Simulation summary

Calculations on Cu2SnBi in P-3m1 (P-3m1 order with 50% unlike pairs) with DFT-r2SCAN yield a lattice parameter along the a axis of 4.255 Å, a cell parameter along the c axis of 10.22 Å, a theoretical density of 9.425 g/cm^3 and an average nearest-neighbor distance of 2.637 Å.
With DFT-HSE06, we obtain for α-PbO2-type SnO2 in Pbcn a lattice parameter along the a axis of 4.727 Å, a unit cell dimension b of 5.741 Å, a cell parameter along the c axis of 5.232 Å, a theoretical density of 7.050 g/cm^3, an average nearest-neighbor distance of 2.032 Å and a distance from tin to the closest atom in its first coordination shell of 2.032 Å. In the lab, SnO2 (Pbcn) shows a = 4.714, b = 5.727, c = 5.214 Å (powder, X-ray diffraction, on the paper's own axes). In the lab, SnO2 (P42/mnm) shows a density of 6.99 g/cm³.
With DFT-PBEsol, we obtain for fergusonite GdNbO4 (+1% uniaxial strain along [010]) a lattice parameter along the a axis of 7.040 Å, a unit cell dimension b of 11.14 Å, a cell parameter along the c axis of 5.072 Å, a theoretical density of 6.956 g/cm^3, an average nearest-neighbor distance of 1.956 Å and a distance from gadolinium to the closest atom in its first coordination shell of 2.322 Å. In experiments on GdNbO4 (C2/c), b = 11.09 Å (diffraction, on the paper's own axes).
Calculations on Cu3AsS4 in I-42m (at 3 GPa) with DFT-r2SCAN yield a lattice parameter along the a axis of 5.200 Å, a cell parameter along the c axis of 10.36 Å, a theoretical density of 4.670 g/cm^3, an average nearest-neighbor distance of 2.242 Å, a distance from sulfur to the closest atom in its first coordination shell of 2.236 Å and a maximum distance from S to its first-shell neighbors of 2.271 Å. Measurements on Cu3AsS4 (luzonite, I-42m) at ambient pressure find a = 5.289, c = 10.44 Å and a density of 4.4 g/cm³ (specific gravity of mineral).
Calculations on ZrPdSi in Pnma (at 2 GPa) with DFT-r2SCAN yield a lattice parameter along the a axis of 6.607 Å, a unit cell dimension b of 3.885 Å, a cell parameter along the c axis of 7.586 Å, a theoretical density of 7.700 g/cm^3, an average nearest-neighbor distance of 2.568 Å and a distance from silicon to the closest atom in its first coordination shell of 2.476 Å. Experiment gives ZrPdSi (Pnma) a = 6.59, b = 3.89, c = 7.57 Å (quoted from experiment, on the paper's own axes).
With DFT-HSE06, we obtain for SrLa2SnO6 in R3 (-1% biaxial strain in the (0001) plane) a lattice parameter along the a axis of 5.927 Å, a cell parameter along the c axis of 15.45 Å, a theoretical density of 6.149 g/cm^3, an average nearest-neighbor distance of 2.172 Å, a distance from lanthanum to the closest atom in its first coordination shell of 2.323 Å and a maximum distance from La to its first-shell neighbors of 2.579 Å.
Calculations on Cu2ZnGeSTe3 in Amm2 (at 6 GPa) with DFT-r2SCAN yield a lattice parameter along the a axis of 8.154 Å, a unit cell dimension b of 8.034 Å, a cell parameter along the c axis of 11.19 Å, a theoretical density of 6.160 g/cm^3, an average nearest-neighbor distance of 2.339 Å and a distance from sulfur to the closest atom in its first coordination shell of 2.198 Å.
With DFT-r2SCAN, we obtain for Cs3Na6SbAs2O12 in I222 a lattice parameter along the a axis of 5.921 Å, a unit cell dimension b of 7.868 Å, a cell parameter along the c axis of 17.76 Å, a theoretical density of 4.014 g/cm^3, an average nearest-neighbor distance of 2.066 Å and a distance from arsenic to the closest atom in its first coordination shell of 1.710 Å.
Calculations on CrSi in P2_13 (-1.5% biaxial strain in the (111) plane) with DFT-r2SCAN yield a lattice parameter along the a axis of 4.528 Å, a theoretical density of 5.731 g/cm^3, an average nearest-neighbor distance of 2.272 Å, a distance from chromium to the closest atom in its first coordination shell of 2.264 Å, a maximum distance from Cr to its first-shell neighbors of 2.825 Å and a relative change in the (111) interplanar spacing of 1.033 %. As measured, unstrained CrSi (B20, P213) has a density of 5.38 g/cm³. As measured, unstrained CrSi (cubic B20, P213) has a = 4.629 Å (X-ray diffraction).
With DFT-r2SCAN, we obtain for Zr2CoNi in Amm2 (-3% uniaxial strain along [001]) a lattice parameter along the a axis of 4.111 Å, a unit cell dimension b of 3.281 Å, a cell parameter along the c axis of 9.615 Å, a theoretical density of 7.685 g/cm^3, an average nearest-neighbor distance of 2.635 Å and a distance from zirconium to the closest atom in its first coordination shell of 2.632 Å.
With DFT-PBEsol, we obtain for Ce2Ir3PdSi4 in P-4m2 (at 10 GPa) a lattice parameter along the a axis of 4.046 Å, a cell parameter along the c axis of 9.772 Å, a theoretical density of 11.17 g/cm^3, an average nearest-neighbor distance of 2.503 Å, a distance from silicon to the closest atom in its first coordination shell of 2.327 Å and a maximum distance from Si to its first-shell neighbors of 2.413 Å.
Calculations on TaW3S5Se3 in Cm (+1% biaxial strain in the (100) plane) with r2SCAN+D3(BJ) yield a lattice parameter along the a axis of 25.65 Å, a unit cell dimension b of 3.292 Å, a cell parameter along the c axis of 5.702 Å, a theoretical density of 7.982 g/cm^3, an average nearest-neighbor distance of 2.447 Å and a distance from sulfur to the closest atom in its first coordination shell of 2.407 Å.